Computed values

With PBEsol, we obtain for the GeSi$_{5}$(010) surface (space group #44) (5.8 Å film with H-terminated surfaces) a computed smallest direct gap of 1.378 eV. With PBEsol, we obtain for substitutional Ga on the Ge site (6-fold site) in CoNi$_{3}$Ge$_{2}$Si$_{2}$ (space group #6) (25% Ga doping) a lattice constant a of 5.306 Å, a lattice constant b of 3.208 Å, a lattice constant c of 5.795 Å, a mean distance from the doped site to its 6 nearest neighbours of 2.409 Å and a change in volume per atom of -0.166 %. Calculations on substitutional Ru on the vanadium site in rutile VO$_{2}$ (on 1 of 8 sublattice sites) with PBE yield a density of states within about 0.4 eV of the Fermi level of 0.476 states/eV per atom, a spin polarisation near the Fermi level of 70.73 %, a net spin moment of the cell of 4.776 μB and a largest spin moment on one atom of 0.871 μB. With PBE, we obtain for the SiO$_{2}$(110) surface (space group #82) (12.5 Å thin film) a mean distance to the nearest neighbour of 1.616 Å, a distance between the film's outermost nuclei of 11.90 Å and a shortest distance between two atoms of 1.533 Å. With PET-OMat-S (machine-learned potential), we obtain for a neutral Ni monovacancy (next to 1 Co, 4 Fe and 7 Pt) in Fe-Co-Pt-Ni compound Fe$_{3}$CoPt$_{5}$Ni$_{3}$ (space group #10) (supercell size: 24 atoms, reference: pure elements) a formation energy of 1.55 eV. Calculations on PbCdSSe (space group R3m) with PBEsol yield a lattice constant a of 3.981 Å, a lattice constant c of 20.98 Å, a density of 7.450 g/cm³, a mean distance to the nearest neighbour of 2.816 Å and a shortest distance between two atoms of 2.719 Å. Calculations on Cs$_{4}$Bi$_{2}$AsCl$_{3}$ (space group #8) with MACE-MPA-0 (machine-learned potential) yield a formation energy of -1.13 eV/atom. With PBEsol, we obtain for Bi substituting for Si (site 2 of 3) in Ge7Si3 (space group Cm) (1 in 9) a computed gap between filled and empty levels of 0.000 eV. With r2SCAN, we obtain for a two-dimensional crystal of hafnium zirconium tantalum selenide (HfZrTaSe$_{6}$) a work function of 5.03 eV. Calculations on the (0001) surface of hcp Cu (space group P63/mmc) (10.3 Å film) with PBE+D3 yield a work function of 4.43 eV. When Cu (Fm-3m) is measured, the work function is 4.5 eV (photoelectric). With PBE, we obtain for the L12 PtFe$_{3}$(111) surface (space group #221) (8.6 Å thin film) a work function of 4.82 eV. With PET-OMAD-S (machine-learned potential), we obtain for substitutional vanadium on the Ta site (next to 6 N) in Ta$_{3}$CN$_{2}$ (space group #187) (on 1 of 12 sublattice sites) a substitution energy of 0.38 eV. With rVV10, we obtain for the (0001) surface of beta-Si3N4 (space group P63/m) (7.3 Å film) an ionization energy of 5.90 eV. Calculations on the C54-TiSi$_{2}$(010) surface (10.2 Å thin film) with PET-OMAD-S (machine-learned potential) yield a surface energy of 2.21 J/m2. Calculations on the InBP$_{2}$(11-20) surface (space group #160) (7.3 Å thin film) with PBEsol yield a surface energy of 0.24 J/m2. With PBE+D3(BJ), we obtain for substitutional Bi on the Se site in HfSeTe (space group #156) (on 1 of 9 sublattice sites) a density of states within about 0.4 eV of the Fermi level of 0.297 states/eV per atom. With PBE, we obtain for the ordered Zr$_{0.5}$Ti$_{0.5}$Si(010) surface (space group #26) (5.2 Å thin film) a mean distance to the nearest neighbour of 2.525 Å, a distance between the film's outermost nuclei of 4.226 Å and a shortest distance between two atoms of 2.402 Å. Calculations on a neutral Zn monovacancy (site 2 of 3) in magnesium zinc telluride (MgZn$_{2}$Te$_{3}$) (space group #25) (supercell size: 24 atoms, reference: pure elements) with r²SCAN+D3(BJ)-ATM (remark: doubtful: it includes the strain energy of another functional's geometry) yield a formation energy of 3.03 eV. With BLYP, we obtain for N substituting for O (next to 4 Y) in LaYO3 (space group P-3m1) (5.56% N) a net spin moment of the cell of 1.002 μB and a largest spin moment on one atom of 0.431 μB. Calculations on substitutional Si on the Al site in Mo-Cr-Al compound MoCrAl (space group #107) (11.1% Si doping) with PBEsol yield a lattice constant a of 3.061 Å, a lattice constant c of 8.749 Å, a mean distance from the doped site to its 14 nearest neighbours of 2.788 Å and a change in volume per atom of -0.910 %. Calculations on the ordered W$_{0.6}$Mo$_{0.4}$(100) surface (space group #12) (10.6 Å thin film) with PBE yield a work function of 3.65 eV. With PBE, we obtain for Cu3BrI2 (space group Imm2) a transverse speed of sound in a polycrystal of 1.606 km/s and an elastic Debye temperature of 180.0 K. Calculations on LaCuSb2 (space group P4/nmm) with PBE yield a lattice constant a of 4.404 Å, a lattice constant c of 10.39 Å, a density of 7.350 g/cm³, a mean distance to the nearest neighbour of 2.943 Å and a shortest distance between two atoms of 2.687 Å. When LaCuSb2 (P4/nmm) is measured, a = 4.367, c = 10.373 Å (295 K, powder XRD with Si standard). Calculations on Pb substituting for Sb (next to 2 S, 1 Se and 3 Te) in Sb2SeSTe (space group P2/m) (1 in 16) with PBE+D3(BJ) yield a lattice constant a of 7.053 Å, a lattice constant b of 4.057 Å, a lattice constant c of 9.742 Å, a mean distance from the doped site to its 6 nearest neighbours of 3.080 Å and a change in volume per atom of 0.017 %.